Computed values

At the MACE-MPA-0 (machine-learned potential) level, CuPt-ordered Ga$_{0.5}$Al$_{0.5}$As [R3m, rhombohedral] shows a volume of 24 Å3/atom.

At the MACE-MPA-0 (machine-learned potential) level, Hf$_{5}$N$_{5}$O$_{2}$ [C2/m, monoclinic] shows a volume of 12 Å3/atom.

At the non-SCC DFTB (tight binding) level, SiC [Cm] (remark: doubtful: it relaxed to a cell whose proportions differ from the given one's by over 8%) shows a volume of 12 Å3/atom. Experimentally, SiC (R3m) has a volume of 10.33 Å³/atom (diffraction).

At the DFT (PBEsol) level, VNbO$_{4}$ [Pc, monoclinic] (+0.8% biaxial strain parallel to (001)) shows a volume of 11 Å3/atom.

At the SevenNet-l3i5 (machine-learned potential) level, Pb$_{2}$SbAuTe$_{5}$ [P3m1, trigonal] shows a volume of 32 Å3/atom.

According to PET-OMat-S (machine-learned potential), Nb$_{3}$Ir$_{3}$SnGeSi$_{2}$ [Pm, monoclinic] has a volume of 18 Å3/atom.

At the DFT (PBE) level, Ni$_{4}$AgCuSn$_{2}$ [R$\bar{3}$m, rhombohedral] (uniaxial [0001] strain of +0.75%) shows a volume of 14 Å3/atom.

At the DFT (PBE) level, Hf8Al2C3N3 [P3m1] shows a volume of 14 Å3/atom.

At the DFT (PBEsol) level, pyrite-type OsTe$_{2}$ shows a volume of 22 Å3/atom. Experiment gives it a volume of 21.81 Å³/atom (diffraction).

At the DFT (PBEsol) level, ZrWC [Fmmm, orthorhombic] shows a volume of 13 Å3/atom.

According to DFT (PBEsol), Ge$_{3}$C$_{2}$S$_{2}$ [P3, trigonal] (+1% biaxial strain parallel to (0001)) has a volume of 19 Å3/atom.

According to DFT (PBE), VSnS$_{4}$ [Imma, orthorhombic] has a volume of 22 Å3/atom.

According to DFT (PBE), ordered Hf$_{0.5}$Zr$_{0.5}$ [P$\bar{6}$m2, hexagonal] (at p = 4.5 GPa) has a volume of 22 Å3/atom.

According to PET-OMat-S (machine-learned potential), Ti2CN [R-3m] (at 10 GPa) has a volume of 10 Å3/atom.

At the DFT (PBE) level, AgAl [Cmmm, orthorhombic] (at p = 10 GPa) shows a volume of 16 Å3/atom. Experimentally, AgAl (R-3m) at ambient pressure has a volume of 17.18 Å³/atom (diffraction).

At the PBE+D3(BJ) level, ordered CdS$_{0.5}$Te$_{0.5}$ [P3m1, trigonal] shows a volume of 30 Å3/atom.